Calculated properties

HSE12 gives N3 Ti2 Zr2(001) surface (space group C2/m) (10.2 Å slab) an electronic density of states near the Fermi level (within about 0.2 eV) of 0.230 states/eV per atom. vdW-DF-cx gives Ni3 Si4 Ti1 (space group Pmc2₁) an electronic density of states near the Fermi level (within about 0.4 eV) of 0.445 states/eV per atom. PET-OMAD-S (machine-learned potential) predicts that Ag3 Au1 Zn8 Zr4 (space group Imm2) has a vt (polycrystal) of 2.252 km/s and a Debye temperature (elastic) of 295.1 K. optB88-vdW predicts that a neutral Cdᵢ center in Cd7 Hg1 S6 Te2 (space group P3m1) (relative to the pure elements, supercell of 48 atoms) (remark: doubtful: it includes the strain energy of another functional's geometry) has an E_form of 1.78 eV. rVV10 predicts that MgAu2F8 (space group C2/m) has a mean atomic volume of 14.1 Å3/atom. Experimentally, MgAu2F8 (P21/c) has a volume of 14.02 Å³/atom (diffraction). r²SCAN predicts that a neutral V_Ag center in Ag3 Pt2 Sc3 (space group P31m) (24 atoms per supercell) has a mean radial displacement of the defect's first coordination shell (positive outward) of 0.005 Å and a maximum change in position of a host atom of 0.106 Å. GGA-PBEsol gives Zn substituting for Li (site 3 of 3) in Li3TaO4 (space group P2/c) (1 in 12) a unit-cell parameter a of 5.124 Å, a lattice constant b of 6.034 Å, a length of lattice vector c of 5.131 Å, an average distance from the dopant site to its 6 nearest neighbors of 2.118 Å and a volume change per atom of 1.013 %. HSE predicts that a neutral Se vacancy (next to 3 In and 1 Sn) in MgSnIn4Se8 (space group R3m) (28-atom cell, from the pure elements) (remark: doubtful: it includes the strain energy of another functional's geometry) has an E_form of 0.76 eV.